Calculated properties

Q: What does PW91 give for rock-salt CsCl (Fm-3m)?
A: The calculated minimum vertical band gap is 5.127 eV.
Experiment gives CsCl (Pm-3m) a band gap of 8.1 eV.

Q: What does GGA-PBE give for AgCuHgI4 (P222) (+1% biaxial strain in the (001) plane)?
A: The volume is 37.9 Å³/atom.

Q: What does PET-OMAD-S (machine-learned potential) give for LaIrP (#109)?
A: The lowest ω_opt(Γ) (< 0 if imaginary) is -26.88 cm^-1.

Q: What does MACE-MPA-0 (machine-learned potential) give for H2CdGeO4 (#6) (+1% biaxial strain in the (001) plane, other dimensions held)?
A: The strain energy Es is 1.507 meV per atom and the average of the two in-plane principal stresses (tension taken as positive) is 2.480 GPa.

Task: estimate the GGA-PBEsol result for CdGeP2 (#160).
Answer: volume 22.8 Å³/atom
As measured, CdGeP2 (I-42d) has a volume of 22.15 Å³/atom (diffraction).

Task: estimate the GGA-PBE result for Mg2CdPI2Cl (#123) (+2% uniaxial strain along [001], other dimensions held).
Answer: D(E) averaged from about 0.2 eV below to about 0.2 eV above EF 0.101 states/eV per atom, strain energy Es 2.047 meV per atom and uniaxial stress (tension positive) 1.322 GPa

Task: estimate the PET-OMAD-S (machine-learned potential) result for NiCdO4 (#74).
Answer: volume 14.5 Å³/atom

Q: What does LDA give for Sc4Ga3AlN8 (#6)?
A: The CBM effective mass is 0.35 m₀.

Task: estimate the LAK result for WCoAl (#151).
Answer: D(E) averaged from about 0.2 eV below to about 0.2 eV above EF 0.659 states/eV per atom

Q: What does GGA-PBE give for Cr4Sn2CN (P-3m1)?
A: The D(E) averaged from about 0.2 eV below to about 0.2 eV above EF is 0.812 states/eV per atom, the spin polarization around the Fermi energy is -15.97 % and the largest on-site spin moment is 0.938 Bohr magnetons.

Q: What does vdW-DF-C09 give for ZrPtS4 (#10) (-1.5% uniaxial strain along [010]) (remark: doubtful: it includes the strain energy of another functional's geometry)?
A: The strain energy Es is 1.809 meV per atom.

Task: estimate the MEAM (force field) result for hexagonal close-packed Rh (+2.4% uniaxial strain along [11-20]).
Answer: lowest ω_opt(Γ) (< 0 if imaginary) 171.8 cm^-1

Task: estimate the LDA result for cubic PbZrO3 (started as Pmmm) (remark: doubtful: it includes the strain energy of another functional's geometry).
Answer: ΔHf -2.82 eV/atom

Task: estimate the LDA+SOC result for Ge4SSe2Te (Pm) (+2% biaxial strain in the (001) plane).
Answer: CBM effective mass 0.23 m₀

Task: estimate the GGA-PBE result for chalcopyrite MgSiN2 (#122).
Answer: lowest ω_opt(Γ) (< 0 if imaginary) 290.5 cm^-1, direction-averaged optical dielectric constant 4.451, directionally averaged long-wavelength refractive index 2.110 and optical anisotropy Δn (ne − no) 0.073

Task: estimate the r²SCAN result for Sr3CaCr4O12 (#6).
Answer: largest on-site spin moment 1.940 Bohr magnetons